Simulation summary

Calculations on a substitutional arsenic impurity at the germanium site (As<sub>Ge</sub>) (site 1 of 5) in Ge<sub>5</sub>Si<sub>7</sub> (Pm) (1/10 substitution) with LDA yield a calculated largest gap near E<sub>F</sub> of 0.342 eV and a calculated energy separation between the highest filled and lowest empty states of 0.000 eV.

With rVV10, we obtain for InSb<sub>5</sub>Se<sub>4</sub>Te<sub>5</sub> (Cm) a cell volume per atom of 31.5 Å³ per atom.

With PET-MAD-S 1.6 (machine-learned potential), we obtain for a substitutional hafnium impurity at the calcium site (Hf<sub>Ca</sub>) (11-fold site) in calcium copper germanide (Ca<sub>2</sub>CuGe<sub>2</sub>) (C2/m) (1/12 substitution) a substitutional energy of 0.57 eV.

With PBEsol+DMFT, we obtain for the (100) surface of CaCo2Sn2 (I4/mmm) (4.2 Å film) a largest local d moment surviving at long times in the paramagnet of 0.866 μ_B, an instantaneous d-shell moment (maximum over sites) of 1.560 μ_B and a mass enhancement m*/m of 2.510.

Calculations on potassium lanthanum manganese oxide (KLa<sub>2</sub>MnO<sub>5</sub>) (Immm) with PBEsol+DMFT yield a calculated bandgap of 0.00 eV.

With MS-B86bl, we obtain for AgPt<sub>3</sub>AlGa intermetallic (Pmc2<sub>1</sub>) a N(E) within ~0.4 eV of E<sub>F</sub> of 0.317 states/eV per atom.

With r2SCAN, we obtain for the (100) surface plane of strontium gallium niobium oxide (Sr<sub>2</sub>GaNbO<sub>6</sub>) (I4/m) (8.3 Å thick film) a γ<sub>surf</sub> of 1.38 J/m^2.

Calculations on a substitutional selenium impurity at the tellurium site (Se<sub>Te</sub>) in molybdenum copper telluride (MoCu<sub>3</sub>Te<sub>4</sub>) (P-43m) (1/16 substitution) with HSE06 yield a substitutional energy of -0.39 eV.

With PBEsol, we obtain for Ce substituting for Y in 2H-YCuO2 (P63/mmc) (1 in 8) a calculated largest gap near E<sub>F</sub> of 2.438 eV and a calculated energy separation between the highest filled and lowest empty states of 0.000 eV. Experimentally, undoped YCuO2 (phase not stated) has an optical gap of 3.5 eV.

Calculations on CuAg<sub>4</sub>Al<sub>4</sub> intermetallic (I4/mmm) with r2SCAN yield a cell volume per atom of 15.7 Å³ per atom.

Calculations on strontium calcium molybdenum oxide (SrCaMo<sub>2</sub>O<sub>8</sub>) (I-4) with rVV10+U yield a calculated bandgap of 3.65 eV.

Calculations on the (100) surface of Co2PtNi3Al6 (P2/m) (6.1 Å film) with PBEsol (remark: doubtful) yield a N(E) within ~0.2 eV of E<sub>F</sub> of 0.541 states/eV per atom.

With MACE-MPA-0+D3(BJ) (machine-learned potential), we obtain for Ba<sub>2</sub>Sr<sub>2</sub>HfSnS<sub>8</sub> (Pm) a max. Γ phonon freq. (computed cell) of 399.7 cm^-1.

Calculations on a (001) surface slab of lead telluride (Pb<sub>8</sub>Te) (thickness ≈ 10 Å, Ge substituted for the outermost Pb) with r2SCAN yield a work function of 4.62 eV.

Calculations on molybdenum boride (MoB<sub>3</sub>) (R-3m) with r2SCAN yield a unit-cell edge length a of 5.206 Å and a lattice parameter c of 9.350 Å.

Calculations on AuSn intermetallic (Pnma) with PET-OMat-S (machine-learned potential) yield a ΔE<sub>f</sub> of -0.18 eV/atom. When AuSn (P63/mmc) is measured, the formation enthalpy is -30.8 kJ/mol (solution calorimetry).